First-principles data

PBEsol predicts that NbP (space group I4$_1$md) (remark: without LO-TO splitting) has a highest optical phonon frequency at Γ of 391 cm^-1. Experiment gives NbP (I41md) a highest zone-centre phonon of 389.2 cm⁻¹ (non-centrosymmetric body-centred tetragonal (NbAs type), single crystal, 300 K, polarized micro-Raman). SevenNet-0 (machine-learned potential) predicts that NaAg$_4$Bi$_2$ (space group R-3m) (remark: without LO-TO splitting) has a highest optical phonon frequency at Γ of 131 cm^-1. PBE gives Sn$_2$ZrTiO$_6$ (space group P4mm) (keeping the Pb$_2$ZrTiO$_6$ lattice) (remark: without LO-TO splitting) a highest optical phonon frequency at Γ of 829 cm^-1. PET-MAD-S 1.6 (machine-learned potential) predicts that Li2TiF6 (space group P42/mnm) (-4.5% biaxial strain in the (001) plane) (remark: without LO-TO splitting) has a highest optical phonon frequency at Γ of 713 cm^-1. LDA gives IrNiSi$_4$ (space group P4/mmm) (remark: without LO-TO splitting) a highest optical phonon frequency at Γ of 439 cm^-1. MACE-MPA-0 (machine-learned potential) predicts that Ta$_3$W$_5$ (space group Pmmm) (remark: without LO-TO splitting) has a highest optical phonon frequency at Γ of 193 cm^-1. PET-MAD-S 1.6 (machine-learned potential) predicts that Ta6CN5 (space group P2/m) (remark: without LO-TO splitting) has a highest optical phonon frequency at Γ of 804 cm^-1. MACE-MPA-0 (machine-learned potential) predicts that Ta$_2$CrC$_3$ (space group Immm) (remark: without LO-TO splitting) has a highest optical phonon frequency at Γ of 598 cm^-1.